With PBE, we obtain for HfZr2NbSi4 [Pmm2] a density of electronic states g(E) within roughly 0.2 eV on either side of the Fermi level of 0.492 states/eV per atom.
Calculations on wurtzite gallium monophosphide [P63mc] (sheared by +5.4% between the [0001] and [11-20] axes) with SevenNet-l3i5 (machine-learned potential) yield a strain energy of 6.229 meV per atom and a shear stress σ_s of 1.767 GPa.
Calculations on In2Ga2AlSb5 [C2221] with r²SCAN yield an electron band mass of 0.03 m0.
With LDA, we obtain for Pb3CGe2 [P3m1] a density ρ of 8.279 g/cm^3, an average nearest-neighbor distance of 2.483 Å, an a of 4.154 Å, a c of 10.46 Å and a Pb-site bond distance averaged over the first neighbor shell of 2.552 Å.
Experiment gives MgSiO3 (enstatite, Pbca) a band gap of 8.8 eV (300 K, normal-incidence specular reflectance). Calculations on akimotoite (magnesium metasilicate) [R-3] with HSE06@PBE yield a computed band gap of 7.69 eV.
Calculations on K3NaMnO4 [C2/c] with PBE+U yield a volume per atom of 20.0 Å³ per atom.
With SevenNet-0 (machine-learned potential), we obtain for KLaTi2O6 [Amm2] a volume per atom of 12.3 Å³ per atom.
With PBEsol, we obtain for IrPd2NiSi2 [P3m1] a density of electronic states g(E) within roughly 0.2 eV on either side of the Fermi level of 0.379 states/eV per atom.
When unstrained CsCl (CsCl type, Pm-3m) is measured, the band gap is 8.3 eV (mostly low-temperature values). Calculations on α-CsCl [Pm-3m] (+1% biaxial strain in the (111) plane, other dimensions held) with GLLB-SC yield a computed band gap of 9.41 eV.
With PET-OMat-S (machine-learned potential), we obtain for Ti3W3Al2C4 [P3m1] a shear modulus (VRH average) of 111.9 GPa, an aggregate Young's modulus Y (VRH) of 279.9 GPa, a C11 of 316.1 GPa, a C12 of 88.90 GPa, a C13 of 139.9 GPa and a C33 of 318.6 GPa.
Experimentally, VN (Fm-3m) has a formation enthalpy of -217.3 kJ/mol (B1). Calculations on δ-vanadium(III) nitride with PBEsol yield a formation energy from the elements of -1.12 eV/atom.
When unstrained ZnS (phase not stated) is measured, the static permittivity is 8.37 (298 K, at 10 kHz). With PBEsol, we obtain for wurtzite ZnS [P63mc] (-3% uniaxial strain along [11-20]) a static relative permittivity of 8.7.
Calculations on a sheet of MgHgCl4 with HSE06 yield a computed band gap of 4.18 eV.
Measurements on Mn3SnC (Pm-3m) find a = 3.994 Å (cubic antiperovskite, 300 K, powder XRD). Calculations on Mn3SnC [Pm-3m] with PBEsol yield an a of 3.850 Å, a density ρ of 8.600 g/cm^3 and an average nearest-neighbor distance of 2.084 Å.
Measurements on Si3N4 (phase not stated) find a bulk modulus of 235 GPa (ceramic). Calculations on willemite-II trisilicon tetranitride with PBE yield a bulk elastic modulus of 252 GPa.
With r²SCAN, we obtain for Ga4AlBN6 [P3m1] an a of 3.082 Å, a c of 15.08 Å, a density ρ of 5.362 g/cm^3 and an average nearest-neighbor distance of 1.832 Å.
With PET-MAD-S 1.6 (machine-learned potential), we obtain for CoNiGeSi [Pmc21] (uniaxial strain ∥ [100]: +1.5%) a volume per atom of 12.4 Å³ per atom.
With PBE+U, we obtain for CsBaVF7 [Cmcm] a total magnetic moment per atom of 0.10 Bohr magnetons per atom.
Calculations on Mg3ZnSe4 [P-6m2] with PBEsol yield a bulk elastic modulus of 54 GPa.
With HSE06@PBE, we obtain for WMoO6 [P4mm] a computed band gap of 1.81 eV.
Calculations on ZrGeSi2O8 [Pm] with r2SCAN+D3(BJ)-ATM yield an electron band mass of 0.76 m0.
Calculations on HfSi4C5 [R3m] with WC yield a computed band gap of 1.17 eV.
Calculations on MgPbO2 [P4mm] with PBE+D3(BJ) yield a C33 of 18.21 GPa, a C44 of 3.90 GPa and a Poisson's ratio ν_H in the Hill approximation of 0.298.
With EAM (force field), we obtain for FePtPd2 [Fm-3m] (at 8 GPa) a volume per atom of 13.2 Å³ per atom.